First-principles data

Formula; Symmetry; System; Theory; Remark; Result; experiment
Pb2Si2Ge3C; Fmm2, no. 42; -; DFT-PBE; -; "density ρ 6.194 g/cc; average nearest-neighbor distance 2.233 Å; unit cell dimension a 7.283 Å; length of lattice vector b 8.266 Å; unit cell dimension c 12.48 Å; mean radius of the first coordination shell around the lead site 2.423 Å"; -
Na2Bi2S3Se; Imm2, no. 44; -; PET-OMat-S+D3(BJ) (machine-learned potential); -; average volume per atom 23.5 Å3/atom; -
YPt2Ga2; I4/mmm; -; PET-OMAD-S (machine-learned potential); -; average volume per atom 17.6 Å3/atom; -
Sc2Ge2Te5; P-3m1; P-3m1 order with 43% unlike pairs; rev-vdW-DF2; -; theoretical electronic band gap 0.00 eV; -
TaWS4; P-6m2, no. 187; -; rSCAN; -; DOS near E_F (about ±0.2 eV) 0.376 states/eV per atom; -
CoAgCu6; P4/mmm, no. 123; -; EAM (force field); without LO-TO splitting; maximum zone-center phonon frequency (no LO-TO splitting) 259 cm^-1; -
WMoN2; Imm2; +1.2% uniaxial strain along [010]; DFT-PBEsol; -; theoretical electronic band gap 0.00 eV; -
NaLiTaNbS6; R3, no. 146; -; MACE-MPA-0+D3(BJ) (machine-learned potential); -; "c11 65.24 GPa; c12 44.25 GPa; c13 32.77 GPa; c33 85.03 GPa; c44 -9.41 GPa"; -
TaW2MoP4; Pmm2, no. 25; uniaxial [100] strain of +3%; SevenNet-0 (machine-learned potential); -; "total energy per atom referenced to zero strain 4.753 meV atom⁻¹; uniaxial stress σ (positive in tension) 3.363 GPa"; -
Mg4AlNbO8; I-4, no. 82; -; MACE-MPA-0+D3(BJ) (machine-learned potential); without LO-TO splitting; maximum zone-center phonon frequency (no LO-TO splitting) 794 cm^-1; -
YSc4N5; Immm; -; PET-OMat-S (machine-learned potential); -; bulk modulus B_0 183 GPa; -
Ta2MoWSi8; C222, no. 21; -; MACE-MPA-0 (machine-learned potential); -; lowest q = 0 optical phonon frequency ν_opt (minus sign if imaginary) 95.20 cm^-1; -
ZrSi3O8; P3, no. 143; uniaxial [0001] strain of -0.8%; DFT-PBE; -; "total energy per atom referenced to zero strain 0.587 meV atom⁻¹; uniaxial stress σ (positive in tension) -1.045 GPa"; -
AlGaHfMoO8; Cm; -2.4% biaxial strain in the (010) plane; DFT-r2SCAN; -; "longest Mo–neighbour distance in the first coordination sphere 2.108 Å; strain along the (010) plane normal 1.597 %"; -
ScAl3O6; R3, no. 146; -; DFT-PBEsol; doubtful; orientationally averaged effective hole mass (harmonic average) 1.020 m_0; -
KO3Cl; R3m, no. 160; -; DFT-PBE; -; "lowest q = 0 optical phonon frequency ν_opt (minus sign if imaginary) 67.97 cm^-1; direction-averaged optical dielectric constant 2.300; directionally averaged long-wavelength refractive index 1.516; Δn (n_e − n_o) -0.121"; "KO3Cl (P21/m): size of the birefringence = 0.115 (at 589 nm); KO3Cl (monoclinic, P21/m): refractive index = 1.409 (at 589 nm, lower of two listed indices)"
In3AlP2As2; Pm, no. 6; -; DFT-PBEsol; -; average volume per atom 25.4 Å3/atom; -
Sn3SiO8; Pmm2, no. 25; -; MACE-MPA-0 (machine-learned potential); -; "frequency of the highest optical mode at Γ in the computed cell 798.3 cm^-1; energy relative to the Immm ordering 19.46 meV atom⁻¹"; -
Fe2GeSi; P-6m2, no. 187; +3% (0001) biaxial strain; DFT-PBEsol; -; magnetic moment per atom 0.53 μB/atom; unstrained FeSi0.5Ge0.5 (alloy, cubic FeSi type, P213): saturation moment per atom = 0.1 μB (polycrystal, 5 K, spontaneous moment, SQUID magnetometry)
InGa2AlS6; R3; -; DFT (LDA); doubtful: it includes the strain energy of another functional's geometry; heat of formation -0.78 eV atom⁻¹; -
Ca2TiSiO6; P4/mmm, no. 123; -; DFT-PBE; -; average volume per atom 10.6 Å3/atom; Ca2TiSiO6 (Fm-3m): volume = 10.17 Å³/atom (diffraction)
MnFeCo2Pt2Ni2; P4/mmm, no. 123; +1.2% (001) biaxial strain; DFT-r2SCAN; -; magnetic moment per atom 1.57 μB/atom; -
wurtzite GaAs; -; -; AM05; without LO-TO splitting; maximum zone-center phonon frequency (no LO-TO splitting) 267 cm^-1; GaAs (P63mc): highest zone-centre phonon = 267 cm⁻¹ (nanostructure, Raman scattering at room temperature)
TaNbCo6; P-6m2; -; SCAN; -; heat of formation -0.09 eV atom⁻¹; -
NiCu2O4; I41/a, no. 88; -; DFT-PBEsol; -; DOS near E_F (about ±0.4 eV) 0.537 states/eV per atom; -
Bi3AlO6; R3, no. 146; -; DFT-PBE; -; theoretical smallest valence-to-conduction band gap at the same k-point 2.431 eV; -
WMo3S5Se3; Pm, no. 6; -; PBE+D3(BJ); -; theoretical smallest valence-to-conduction band gap at the same k-point 1.167 eV; -
InS; Pnnm, no. 58; -; GW (G₀W₀@PBE); -; theoretical smallest valence-to-conduction band gap at the same k-point 2.491 eV; smallest direct gap = 2.58 eV (orthorhombic, single crystal, 10 K, optical absorption)
Sr3Ti4Cr2O15; C2, no. 5; -; PBE+U; -; "unit cell dimension a 16.61 Å; length of lattice vector b 3.845 Å; unit cell dimension c 9.641 Å; β angle of the conventional unit cell 102.7 °"; -
MnVN2; R-3m, no. 166; [11-20] axis strained by -3%, remaining dimensions unchanged; DFT-PBE; -; "average nearest-neighbor distance 2.023 Å; min. V–1NN distance 2.041 Å; longest V–neighbour distance in the first coordination sphere 2.068 Å"; -
Ru2GeO; P-6m2, no. 187; -; r2SCAN+rVV10; -; theoretical electronic band gap 0.00 eV; -
Mg4CuGaO6; P2/m, no. 10; external pressure of 2 GPa; DFT-PBEsol; -; "unit cell dimension a 5.196 Å; length of lattice vector b 3.015 Å; unit cell dimension c 7.266 Å; density ρ 4.777 g/cc; average nearest-neighbor distance 2.002 Å; min. Ga–1NN distance 1.898 Å"; -